2H-WS2 in P63/mmc (+1.5% biaxial strain in the (0001) plane) was studied in GFN1-xTB (tight binding), where its orientationally averaged effective hole mass (harmonic average) equals 0.595 m0, its E(ε) − E(0) equals 5.552 meV per atom and its average in-plane stress (tensile positive) equals 3.385 GPa. Measurements on WS2 (single layer, P63/mmc) find a hole mass of 0.4 m_e (monolayer, film, 110 K, ARPES).
CrSeO6 in Pmma was studied in r2SCAN meta-GGA (remark: doubtful: it includes the strain energy of another functional's geometry), where its enthalpy of formation equals -0.6 eV/atom.
NbMo2 in P-3m1 was studied in PET-OMat-S (machine-learned potential), where its atomic volume equals 17 Å³ per atom.
AsTaCl₈ in P2 was studied in r2SCAN meta-GGA, where its calculated VBM–CBM gap equals 2.5 eV.
Within DFT (PBEsol), a two-dimensional (2D) nanosheet of nickel oxide (uniaxial strain εyy = +2.4%, y in-plane and ⊥ shortest lattice vector) is found to have a nearest-neighbor distance averaged over all atoms of 1.866 Å, a vertical height h between the lowest and highest atoms of 0.031 Å, a smallest first-neighbour distance of oxygen of 1.866 Å, a longest O–neighbour distance in the first coordination sphere of 1.932 Å and an in-plane lateral strain of -1.069 %.
CoAuCu₂Sn₄ intermetallic in P2/m (-3% biaxial strain parallel to (001)) was studied in DFT (PBEsol), where its cell parameter a equals 5.021 Å, its lattice constant b equals 3.967 Å, its unit-cell parameter c equals 7.352 Å, its density ρ equals 9.729 g/cm^3, its nearest-neighbor distance averaged over all atoms equals 2.562 Å and its smallest first-neighbour distance of gold equals 2.510 Å.
Within DFT (PBEsol), ScInN₂ (scandium indium nitride) in P4/mmm is found to have a Hill shear modulus of 120.9 GPa, a polycrystalline Young's modulus (Hill) of 300.5 GPa, a C11 of 382.5 GPa, a C12 of 82.72 GPa and a C13 of 127.6 GPa.
CuMgO₂ (copper magnesium oxide) in P6̄m2 was studied in PBE+D3(BJ), where its enthalpy of formation equals -1.3 eV/atom.
HfTiO4 in P21212 was studied in MACE-MPA-0+D3(BJ) (machine-learned potential), where its atomic volume equals 11 Å³ per atom.
Within DFT (PBEsol), HfTi₂VO₈ (hafnium titanium vanadium oxide) in Pmmm (under uniaxial strain of -2% in the [001] direction) is found to have a magnetic moment of 0.1 μB/atom.
hexagonal diamond Si in P63/mmc (+1.2% biaxial strain in the (0001) plane) was studied in spline MEAM (force field) (remark: without LO-TO splitting), where its ω_max(Γ) equals 498 1/cm. When unstrained Si (4-layer polytype, P63/mmc) is measured, the highest zone-centre phonon is 516 cm⁻¹ (powder, Raman at room temperature).
Within HSEsol, ZnSiPAs in P3m1 is found to have a calculated VBM–CBM gap of 0.3 eV.